We ran HSE06 on marcasite-type osmium diphosphide (with r2SCAN cell and atomic positions) and found that its calculated minimum direct band gap is 1.81 eV.
We ran vdW-DF-cx on ZrW2O8 in P213 and found that its calculated minimum direct band gap is 3.73 eV. As measured, it has a band gap of 4.0 eV.
When YNiSb in F-43m is calculated with r2SCANh, the calculated minimum direct band gap is 1.64 eV.
We ran G₀W₀@HSE06 on olivine-type Mg2GeSe4 (with r2SCAN cell and atomic positions) and found that its calculated minimum direct band gap is 3.33 eV. Experimentally, Mg2GeSe4 (Pnma) has a band gap of 2.02 eV (orthorhombic, single crystal).